formula; space group; system; functional; result; experimental value
LiSrAs; Pnma; -; diffusion Monte Carlo on cohesion (with LDA's fixed nodes, against r2SCAN); correction by diffusion Monte Carlo to the cohesive energy -0.07 eV per atom; -
MgP2; Pna21; -; AFQMC on cohesion (against r2SCAN); correction by AFQMC to the cohesive energy 0.02 eV per atom; -
HgBeTe₂; I4̄2d; -; G0W0 from HSE06 with spin-orbit coupling; "inversion energy by G0W0 (negative if inverted) 1.92 eV; margin of the class by G0W0 1.92 eV"; -
rhombohedral BiFeO₃; -; -; r2SCAN+U; "largest atomic moment 3.90 μB; magnetisation 0.00 T; lead of parallel spins over the best other order -210 meV per magnetic atom"; "ordered moment 4.11 μB (rhombohedrally distorted perovskite, single crystal, for Fe); BiFeO3 (R3c): saturation magnetisation 0.03213 T (298 K, weak ferromagnetism of thin film, fields up to 10 kOe, VSM)"
CaIr₃Si₂; Imma; (010) facet; r2SCAN meta-GGA; surface energy 2.0 J/m2; -
orthorhombic LaTiO₃; Pnma; -; r2SCAN meta-GGA; "largest atomic moment 0.55 μB; magnetisation 0.00 T; size of the spin polarisation at Fermi level 0.00 %; lead of parallel spins over the best other order -14 meV per magnetic atom"; "ordered moment 0.45 μB (orthorhombic distorted perovskite, for Ti); LaTiO3 (phase not stated): saturation moment per atom 0.0014 μB (4.2 K, weak ferromagnet)"
Rb₂WBr₆; Fm3̄m; -; r2SCAN meta-GGA; "density 4.64 g/cm³; energy above competing phases -43 meV/atom; cohesive energy 3.21 eV/atom"; -
TiV₅; C2/m; (311̄) facet; DFT (PBEsol); surface energy 2.6 J/m2; -
In3AlN4; Cm; -; G0W0 from HSE06; "least direct gap by G0W0 from HSE06 1.82 eV; excess of the least direct gap over the band gap by G0W0 from HSE06 0.00 eV"; -
Ta₅Ge₃; I4/mcm; (112) facet; r2SCAN meta-GGA; surface energy 2.0 J/m2; -
Li₆PdZn₂; R3̄m; (101̄1) facet; r2SCAN meta-GGA; surface energy 0.7 J/m2; -
KMgP; P6₃/mmc; -; AFQMC on cohesion (against r2SCAN); correction by AFQMC to the cohesive energy -0.03 eV per atom; -